Computed values

PBE run on K1 S2 Sb1(001) slab in C2/c, no. 15, 5.9 Å film finished: computed smallest direct gap = 1.514 eV [expt.: bulk K1 S2 Sb1 (C2/c): band gap = 1.67 eV (polycrystal, 300 K, database entry flagged as not calculated)]
PBE run on CdGa2Se4 (cadmium gallium selenide) in C2, no. 5, Si_Ga center (site 2 of 2), under +1.5% of biaxial strain in the (110) plane, 25% Si finished: computed largest Eg near the Fermi energy = 1.193 eV, computed highest occupied to lowest unoccupied eigenvalue gap = 0.000 eV [expt.: undoped CdGa2Se4 (I-4): band gap = 2.43 eV]
HSE06@PBE run on stishovite (silicon dioxide), (001) surface plane, 8.1 Å film finished: VBM depth below vacuum = 8.27 eV [expt.: SiO2 (amorphous): ionisation energy = 9.4 eV]
WC run on 2H-SiC in P63mc, (11-20) surface, 9.3 Å film, hydrogen-capped (remark: doubtful: it includes the strain energy of another functional's geometry) finished: γ (relative to bulk and molecular H2) = -0.041 J/m²
HSEsol run on Ge1 Mg6 Si1 Sn1 in Imm2, no. 44 (remark: doubtful: it includes the strain energy of another functional's geometry) finished: energy of mixing ΔE_mix (reference states: Mg6SiGe2 and Mg6SiSn2, both in space group Immm) = 6.876 meV per atom
PET-OMat-S+D3(BJ) (machine-learned potential) run on W3MoS8 in P-6m2, neutral Mo-on-W antisite (site 1 of 2), 48-atom cell, from the pure elements finished: ΔEf = -0.18 eV
PBEsol run on Cl6 Fe1 Sc1 in R3, no. 146 finished: max. atomic spin moment ms = 3.802 μB
PBE run on Sr2GaTaO6 (strontium gallium tantalate) in I4/m, no. 87, (100) surface plane, 11.1 Å film finished: E_vac − E_CBM = 2.58 eV
vdW-DF2 run on O1 S1 Sn1 in P213, no. 198 finished: computed highest occupied to lowest unoccupied eigenvalue gap = 0.120 eV
PBE+D4 run on In2TeSe in R3m, sheet, 3 layers (remark: doubtful) finished: VBM depth below vacuum = 4.82 eV
LDA run on Al2 Ga1 N6 Sc2 Y1 in C2, no. 5 finished: effective mass of electrons = 0.41 m_0
HSE06@PBE run on B1 Ga3 P4 in P-43m, no. 215 finished: computed band-gap energy = 1.84 eV
LDA run on ordered Ta0.5Nb0.5S2 in P2/m, no. 10 (remark: doubtful: it includes the strain energy of another functional's geometry) finished: energy of mixing ΔE_mix (reference states: TaS2 and NbS2, both in space group P-3m1) = -1.774 meV per atom
PBEsol run on Ga1 In5 Te6, nanosheet finished: average nearest-neighbour interatomic distance = 2.747 Å, out-of-plane distance between the outermost atoms = 5.647 Å, a-axis lattice constant = 4.247 Å, unit-cell parameter b = 22.06 Å, mean Te–neighbor distance (3 nearest neighbors) = 2.811 Å
revPBE run on rocksalt hafnium monocarbide in Fm-3m, no. 225, W_Hf center, 25% W finished: D(E) averaged from about 0.4 eV below to about 0.4 eV above EF = 0.282 states/eV per atom
HSE06@PBE run on InGaP2 in P3m1, (11-20) surface, 8.0 Å film finished: computed band-gap energy = 2.34 eV [expt.: bulk Ga0.5In0.5P (alloy, F-43m): band gap = 1.9 eV (298 K, direct, disordered, lattice-matched to GaAs, spectroscopic ellipsometry)]
PBE run on In2WO6 in P42/mnm, (001) surface, 9.6 Å film finished: specific surface energy = 1.06 J/m²
PET-MAD-S 1.6 (machine-learned potential) run on Al4 Cu1 Ru1 in I422, no. 97 (remark: doubtful: the cell is unstable against strain in DFT) finished: bulk modulus B0 = 106 GPa
rev-vdW-DF2 run on Se1 Te1 W1 in P-6m2, no. 187, As_Se center, 1 in 8 finished: substitutional energy = 1.24 eV
PBE run on HfZrCN in R3m finished: D(E) averaged from about 0.2 eV below to about 0.2 eV above EF = 0.236 states/eV per atom, avg. Fermi velocity vF = 8.653 10⁵ m/s
PBE run on Hf1 O8 Si3 in C2, no. 5 finished: atomic volume = 18.3 Å^3/atom
SCAN run on ordered K1.5Na0.5Te in P-4m2, no. 115 (remark: doubtful) finished: directionally averaged hole effective mass (harmonic mean) = 8.206 m_0
HSE06@PBE run on Mo1 Se3 Te1 W1 in P3m1, no. 156, Te_Mo⁰ center, 24-atom cell finished: computed largest Eg near the Fermi energy = 0.588 eV, computed highest occupied to lowest unoccupied eigenvalue gap = 0.180 eV
HSE06@PBE run on Ge2 N4 Si1(010) slab in P21/m, no. 11, 7.6 Å film finished: computed band-gap energy = 2.27 eV
PBEsol run on beta-cobalt, C_i⁰ center, 27-atom cell finished: maximum atomic displacement in the host lattice = 0.094 Å
PBEsol+D3(BJ) run on Al4 As1 P1 Sb2 in P-42m, no. 111 finished: directionally averaged hole effective mass (harmonic mean) = 0.192 m_0
PBEsol run on trirutile magnesium tantalate(001) slab, 4.6 Å film finished: computed smallest direct gap = 1.533 eV [expt.: bulk MgTa2O6 (P42/mnm): band gap = 4.28 eV (absorption edge in optical transmission)]
optB88-vdW run on B31 nickel monosilicide(001) slab, 11.2 Å film finished: D(E) averaged from about 0.2 eV below to about 0.2 eV above EF = 0.404 states/eV per atom
r2SCAN run on alpha-molybdenum monoboride(110) slab, 6.5 Å film finished: work function φ = 4.64 eV
PBE run on FeB-type YNi in Pnma, (010) surface, 4.1 Å film (remark: doubtful) finished: D(E) averaged from about 0.2 eV below to about 0.2 eV above EF = 0.465 states/eV per atom
PBEsol run on ZnSnN2 (zinc tin nitride) in P3m1, no. 156, (11-20) surface plane, 3.4 Å film finished: E_vac − E_CBM = 4.64 eV
LDA run on Al1 As1 In1 Sb1(11-20) slab in R3m, no. 160, 4.3 Å film finished: VBM depth below vacuum = 5.40 eV